Simulation summary

| Formula | Space group | System | Method | Remark | Result | experiment |
|---|---|---|---|---|---|---|
| Cs<sub>4</sub>CdAsP | R3m | - | PBEsol | - | unit-cell parameter a 6.181 Å; c 28.34 Å | - |
| Ru<sub>2</sub>PtNi | Cm | (010) surface plane, thickness t = 4.0 Å | PBE | doubtful: it includes the strain energy of another functional's geometry | surface energy per unit area 2.6 J m-2 | - |
| NaHg2 | P6/mmm | (10-11) surface, 10.7 Å film | PBE | - | electronic DOS in a window of about ±0.2 eV centered on the Fermi energy 0.379 states/eV per atom | - |
| α-tin(II) oxide | - | - | PBE+D3(BJ) | - | volume 17 A^3/atom | volume = 17.48 Å³/atom (diffraction) |
| CaZrS<sub>3</sub> (calcium zirconium sulfide) | Pnma | - | HSE06@PBE | - | theoretical E<sub>gap</sub> 1.5 eV | - |
| ordered In<sub>0.25</sub>Ga<sub>0.75</sub>P<sub>0.75</sub>As<sub>0.25</sub> | P1 | - | revTPSS | - | m<sub>e</sub>* 0.08 m0 | - |
| YScO<sub>3</sub> (yttrium orthoscandate) | P2<sub>1</sub>/m | (010) surface plane, thickness t = 7.5 Å | PET-OMat-S (machine-learned potential) | - | surface energy per unit area 1.1 J m-2 | - |
| NbHfTe<sub>4</sub> | P-6m2 | As on the Te site (As<sub>Te</sub>) (next to 3 Nb), As doping level: 6.25% | r2SCAN+rVV10 | - | electronic DOS in a window of about ±0.4 eV centered on the Fermi energy 0.413 states/eV per atom | - |
| Sr<sub>2</sub>Si (distrontium silicide) | Pnma | (010) surface plane, thickness t = 10.2 Å | PBEsol | - | surface energy per unit area 0.7 J m-2 | - |
| Rh<sub>3</sub>Al | P6<sub>3</sub>/mmc | Ga on the Al site (Ga<sub>Al</sub>), 1 out of 6 | WC | - | electronic DOS in a window of about ±0.4 eV centered on the Fermi energy 0.988 states/eV per atom | - |
| ordered Hg<sub>0.25</sub>Zn<sub>0.75</sub>S | Cm | - | LAK | - | theoretical smallest valence-to-conduction band gap at the same k-point 2.062 eV | - |
| FePtNi | P3m1 | - | EAM (force field) | without LO-TO splitting | highest phonon wavenumber at q = 0 (without LO–TO splitting) 275 cm^-1 | - |
| MoC | F-43m | (110) surface, 14.8 Å film | PBEsol | - | average distance from each atom to its closest neighbor 1.987 Å; height difference between the highest and lowest nuclei in the film 13.50 Å; minimum atomic pair distance r<sub>min</sub> 1.916 Å | - |
| niobium gallium carbide MAX phase | - | - | r2SCAN | - | electronic DOS in a window of about ±0.4 eV centered on the Fermi energy 0.383 states/eV per atom | - |
| ZrTi<sub>2</sub>Si<sub>3</sub>O<sub>12</sub> | P1 | - | PBEsol0 | - | theoretical E<sub>gap</sub> 6.5 eV | - |
| AlSb (aluminium antimonide) | - | thin film exposing the (110) face, ca. 8 Å thick, outermost antimony exchanged for bismuth | PBEsol | - | average distance from each atom to its closest neighbor 2.790 Å; thickness between the outermost atoms 7.498 Å; nearest-neighbour distance from a substitution site to the rest of the slab 2.856 Å | - |
| damiaoite (PtIn<sub>2</sub>) | - | (111) surface plane, thickness t = 11.0 Å | PET-OMAD-S (machine-learned potential) | - | surface energy per unit area 0.8 J m-2 | - |
| YAgTe2 | P-421m | - | PBEsol | - | unit-cell parameter a 6.902 Å; c 4.702 Å; ρ<sub>calc</sub> 6.701 g/cm3; average distance from each atom to its closest neighbor 2.882 Å; minimum atomic pair distance r<sub>min</sub> 2.856 Å | a = 7.14 Å, density = 6.45 g/cm³ (tetragonal, AgGdTe2 type, X-ray) |
| ordered Mg<sub>0.5</sub>Zn<sub>0.5</sub>O | R-3m | neutral Mg-on-Zn antisite defect (Mg<sub>Zn</sub>), 52 atoms per supercell, pure elements as reference | LDA | doubtful: it includes the strain energy of another functional's geometry | E<sub>f</sub> -2.7 eV | - |
| bcc elemental iron | - | (001) surface plane, thickness t = 18.4 Å | PBE | - | surface energy per unit area 2.6 J m-2 | Fe (Im-3m): mean surface energy = 1.95 J/m² |
| Au<sub>3</sub>Cu | Pm-3m | (111) surface plane, thickness t = 4.6 Å | SCAN | - | work function 5.3 eV | - |
| sylvite (muriate of potash) | - | - | LDA | - | theoretical smallest valence-to-conduction band gap at the same k-point 5.117 eV | band gap = 8.5 eV (NaCl type) |
| ScBiSb2Te6 | Pm | sheet, 1 layer | LDA | doubtful | ionization potential (IP) 5.5 eV | - |
| ordered Cd<sub>0.25</sub>Mg<sub>0.75</sub>Se<sub>0.25</sub>Te<sub>0.75</sub> | Pmm2 | Ga on the Mg site (Ga<sub>Mg</sub>) (next to 1 Se and 3 Te), 1 out of 12 | PBEsol | doubtful | ΔE<sub>sub</sub> 2.0 eV | - |